Computed values

| crystal | symmetry | system | method | remark | result | measured |
|---|---|---|---|---|---|---|
| scandia | R-3 | - | MACE-MPA-0+D3(BJ) (machine-learned potential) | - | atomic volume 12.3 Å3/atom | Sc2O3 (Ia-3): volume = 11.96 Å³/atom (diffraction) |
| Zn2BaSi | Cmcm | - | BEEF-vdW | - | average DOS within approximately ±0.2 eV of the Fermi level 0.344 states/eV per atom; energy relative to the R3m phase -34.07 meV/atom | - |
| Y5AgIn4 | P4/mmm | - | BLYP | - | theoretical E_gap 0.00 eV | - |
| Li3Cu7 | C2/m | - | vdW-DF | - | average DOS within approximately ±0.2 eV of the Fermi level 0.307 states/eV per atom | - |
| CoSr2O3Cl | P4/nmm | spins alternating (100) planes | HISS | doubtful | E − E(FM start) -120.3 meV per Co atom | - |
| Mn2Pd3Ag4Au2 | C2/m | no spin | GGA-PBEsol | - | atomic volume 15.0 Å3/atom | - |
| Al4Ga4TeSe7 | P3m1 | -0.75% biaxial strain in the (0001) plane | PET-MAD-S 1.6+D3(BJ) (machine-learned potential) | - | E_strain 1.036 meV/atom; average of the two in-plane principal stresses (tension taken as positive) -0.893 GPa | - |
| titanium sesquisulfide | R-3 | -1.5% uniaxial strain along [11-20] | r2SCAN+D3(BJ)-ATM | - | atomic volume 17.3 Å3/atom | - |
| sodium thiophosphate | Pmn2_1 | - | GGA-PBEsol | doubtful | harmonic mean of the directional hole effective masses 2.333 m_e | - |
| Mn3S2Te | P6_3mc | - | GAM | doubtful: it includes the strain energy of another functional's geometry | E_f -0.57 eV/atom | - |
| Au3Cu3Sn2 | Pmmm | - | GGA-PBEsol | - | bulk elastic modulus 128 GPa | - |
| Cu2BeGeTe4 | I-4 | - | HSE | - | unit cell dimension a 5.942 Å; unit-cell edge length c 11.62 Å; ρ 5.821 g/cc; average nearest-neighbor distance 2.499 Å | - |
| CaSnNb2O8 | I-4m2 | - | GGA-PBEsol | - | theoretical minimum direct band gap 2.081 eV | - |
| Au2PtLa | C2/c | at 4.5 GPa | SevenNet-0 (machine-learned potential) | - | atomic volume 21.1 Å3/atom | - |
| Zr7HfC4P | R3m | - | DFT-LDA | - | atomic volume 16.5 Å3/atom | - |
| nitrogen | Cmcm | at 4.5 GPa | GW (G0W0@HSE06) | - | theoretical minimum direct band gap 12.58 eV | N2 (Pa-3): optical gap = 8.5 eV (film, 6 K, VUV absorption) |
| ScGeTaO6 | P4_2nm | - | GGA-PBEsol | - | atomic volume 11.0 Å3/atom | - |
| Sc2OIBr | C2/m | - | HSE06+D3(BJ) | - | theoretical E_gap 0.62 eV | - |
| Bi3InTe6 | R3m | - | PET-OMAD-S+D3(BJ) (machine-learned potential) | - | arithmetic mean of the Voigt and Reuss shear moduli 18.60 GPa; polycrystalline Young's modulus (Hill) 48.95 GPa; elastic stiffness coefficient c11 68.02 GPa; elastic stiffness coefficient c12 28.14 GPa; elastic stiffness coefficient c13 35.97 GPa; elastic stiffness coefficient c33 63.61 GPa | - |
| NiFeZr4Sb2 | Pm | - | r²SCAN | - | ρ 7.542 g/cc; average nearest-neighbor distance 2.613 Å; unit cell dimension a 5.659 Å; b lattice parameter 3.791 Å; unit-cell edge length c 7.814 Å; β (conventional cell) 108.3 ° | - |
| Fe15Pt | Pm-3m | +0.5% uniaxial strain along [001] | GGA-PBEsol | - | ρ 9.456 g/cc; average nearest-neighbor distance 2.423 Å; shortest Pt nearest-neighbour distance 2.509 Å; longest Pt bond length in the first coordination shell 2.843 Å; mean transverse strain ε_trans -0.172 % | - |
| Cu3Al2Ni | Pmmm | - | SevenNet-l3i5 (machine-learned potential) | - | atomic volume 12.3 Å3/atom | - |
| Cd3Au4Nb2 | P-3m1 | - | r²SCAN | - | average DOS within approximately ±0.2 eV of the Fermi level 0.567 states/eV per atom; arithmetic mean of the Voigt and Reuss shear moduli 31.07 GPa; polycrystalline Young's modulus (Hill) 86.44 GPa; elastic stiffness coefficient c11 216.2 GPa; elastic stiffness coefficient c12 112.8 GPa; elastic stiffness coefficient c13 92.42 GPa | - |
| PuNa3O4 | Fmmm | +3.6% biaxial strain in the (001) plane | PBEsol+SOC | - | highest spin moment of any atom 2.839 μ_B; maximum on-site orbital magnetic moment (absolute value) 1.672 μ_B | - |
| Mn2SnSe4 | I-42m | on the lattice of Mn2GeSe4 | MVS | - | theoretical E_gap 1.48 eV | - |
| In2PtCo2Pd | P3m1 | - | GGA-PBEsol | - | lowest zone-center optical phonon frequency (negative if imaginary) 80.64 1/cm | - |
| ScHf2N | P6_3/mmc | -1.5% biaxial strain in the (10-10) plane | r²SCAN | - | unit-cell edge length c 15.42 Å; ρ 10.03 g/cc; average nearest-neighbor distance 2.469 Å; shortest Hf nearest-neighbour distance 2.236 Å; longest Hf bond length in the first coordination shell 2.264 Å; out-of-plane strain ε⊥ for the (10-10) orientation 0.824 % | - |
| Zn3Cd2Mg3O8 | Cm | - | r2SCAN+rVV10 | - | harmonic mean of the directional hole effective masses 1.013 m_e | - |
| TiTa | P4/nmm | +1.5% biaxial strain in the (100) plane | EAM (force field) | - | atomic volume 18.1 Å3/atom | - |
| Fe2BiF9 | P321 | - | r²SCAN | not the ground state | ρ 4.914 g/cc; average nearest-neighbor distance 1.963 Å; unit cell dimension a 5.102 Å; unit-cell edge length c 7.371 Å; mean Fe-site bond distance (CN = 6) 1.938 Å | - |
| Ir5Ta4Sb5 | I-4 | - | GGA-PBEsol | - | harmonic mean of the directional hole effective masses 0.750 m_e | - |
| C11H17NO3 | P1 | - | GW (G0W0@r2SCAN) | - | theoretical E_gap 7.74 eV | - |